HSEsol predicts that Li2MnO2 in Immm (remark: not the ground state; doubtful: the run may have ended in a false, metastable or unconverged electronic or spin state) has a calculated band-gap energy of 1.41 eV. Experiment gives unstrained BeTe (F-43m) a smallest direct gap of 4.1 eV (298 K). DFT-PBEsol gives wurtzite beryllium telluride (under biaxial strain of -0.75% in the (0001) plane) a calculated smallest direct gap of 2.854 eV. DFT-PBE predicts that InGa5As5Sb in P3m1 has an average volume per atom of 26.2 Å³ per atom. DFT-PBEsol predicts that ordered Mg0.5Zn0.5O in P3m1 (under biaxial strain of +1% in the (0001) plane) has an εs of 7.8. DFT-PBE gives O6 Sn1 Sr2 Ti1 in P4mm a density ρ of 5.505 g/cm^3, a mean nearest-neighbour distance of 2.107 Å, a unit-cell edge length a of 5.672 Å, a lattice constant c of 4.105 Å and an average distance from the Sr site to its 12 nearest neighbors of 2.862 Å. DFT-PBE gives BaAl2PbO6 in R32 (at 12 GPa) a unit-cell edge length a of 5.347 Å, a lattice constant c of 13.20 Å, a density ρ of 7.538 g/cm^3, a mean nearest-neighbour distance of 2.003 Å, a minimum first-shell coordination distance d_min of Pb of 2.213 Å and a maximum distance from Pb to its first-shell neighbors of 2.213 Å. When SrCu5 (P6/mmm) is measured, the volume is 16.21 Å³/atom (diffraction). RPBE predicts that CaCu5-type SrCu5 has an average volume per atom of 17.1 Å³ per atom. DFT-PBEsol predicts that actinium dihydride in Fm-3m (-2.25% [111] uniaxial strain) has a DOS within ~0.2 eV of EF of 0.299 states/eV per atom, an average Fermi velocity of 5.718 10⁵ m/s, a strain energy of 2.997 meV atom⁻¹ and a σ (uniaxial, tension positive) of -2.477 GPa. PET-OMat-S (machine-learned potential) predicts that ordered GeS0.5Se0.5 in R-3m has an elastic modulus C44 of 50.76 GPa, a Voigt-Reuss-Hill Poisson ratio ν_VRH of 0.254, a polycrystalline longitudinal sound velocity of 4.548 km/s, a vt (polycrystal) of 2.613 km/s and a Debye temperature from elastic constants of 311.1 K. PBE+D3 predicts that KAuO2 in Cmcm (-1% uniaxial strain along [001]) (remark: doubtful: the k-points may have missed a band edge, or a crossing of bands) has a me* of 1.25 m_0. DFT-r2SCAN predicts that CuPt-ordered In0.5Ga0.5As (under biaxial strain of +1% in the (0001) plane) has a min. optical phonon freq. at Γ (imag. as negative) of 52.23 cm^-1. PBE+D3(BJ) gives Hf1 S4 Sn1 in P2/m ((100) plane strained biaxially by +3%, remaining dimensions unchanged) a strain energy of 17.41 meV atom⁻¹ and an average in-plane stress (tensile positive) of 4.044 GPa. vdW-DF-cx predicts that Ba2 Br2 O1 in Ibam (using the Ba2OI2 cell parameters) has a calculated band-gap energy of 3.31 eV. PET-MAD-S 1.6 (machine-learned potential) gives PdAuAg2 in Pmm2 (-3% biaxial strain in the (001) plane) a strain energy of 16.21 meV atom⁻¹ and an average in-plane stress (tensile positive) of -5.276 GPa. DFT-r2SCAN gives scandium aluminate in R-3 a formation energy from the elements of -3.52 eV atom⁻¹. DFT-PBE predicts that Mg in Im-3m has a DOS within ~0.2 eV of EF of 0.430 states/eV per atom, an average Fermi velocity of 11.33 10⁵ m/s, an elastic modulus C11 of 33.60 GPa, an elastic modulus C12 of 36.60 GPa and an elastic modulus C44 of 30.20 GPa.